KMg3Pd(AsO4)3 [C2/c] by HSE06 hybrid DFT → calculated minimum direct energy gap 3.25 eV
Rb2MgSnO4 [I-4] by r2SCAN meta-GGA → formation energy per atom -2.0 eV atom⁻¹
lanthanum platinum oxide (La$_{4}$Pt$_{6}$O$_{19}$) [No. 197], (411)-oriented surface by r2SCAN meta-GGA → surface formation energy 1.6 J m-2
HgCdIn6Ge6Sb2O28 [P1] by r2SCAN meta-GGA → crystallographic density D$_{x}$ 7.28 g cm⁻³, energy above the lowest-energy combination of other phases 11 meV atom⁻¹, cohesive energy 4.53 eV atom⁻¹
dysprosium niobate [No. 88] by r2SCAN meta-GGA → static ε$_{r}$ 19; vs experimental value: DyNbO4 (C2/c): static permittivity = 17.8 (ceramic, microwave frequency (GHz))
rubidium gadolinium scandium oxide (Rb$_{3}$GdSc$_{2}$O$_{6}$) [No. 193] by PBEsol ΔSCF, scaled to measurement → estimated E$_{abs}$ (Ce³⁺, lowest 4f→5d) 2.10 eV
lanthanum iridium boride (LaIr$_{3}$B) [No. 187] by DFT (PBEsol) → magnetization M 0.0 μB per atom
manganese niobium oxide (Mn$_{3}$Nb$_{8}$O$_{16}$) [No. 53] by r2SCAN meta-GGA → energy above the lowest-energy combination of other phases 37 meV atom⁻¹, density of states at the Fermi level 0.22 per eV per atom
BC18O2F15 [P-1], (100) surface by r2SCAN+rVV10 → surface formation energy 0.1 J m-2
Cd$_{2}$IP [No. 122] by r2SCAN meta-GGA → magnetization M 0.0 μB per atom
zirconium indium carbide (Zr$_{3}$In$_{2}$C$_{2}$) [No. 166] by r2SCAN meta-GGA → atomic volume 18 Å^3/atom
Co7Pt3 [C2/m] by r2SCAN meta-GGA → largest atomic magnetic moment 2.15 μB, μ_0M_s 1.41 T, abs(P(E$_{F}$)) 65 %, energetic preference for ferromagnetism over the lowest-lying alternative ordering 75 meV per magnetic atom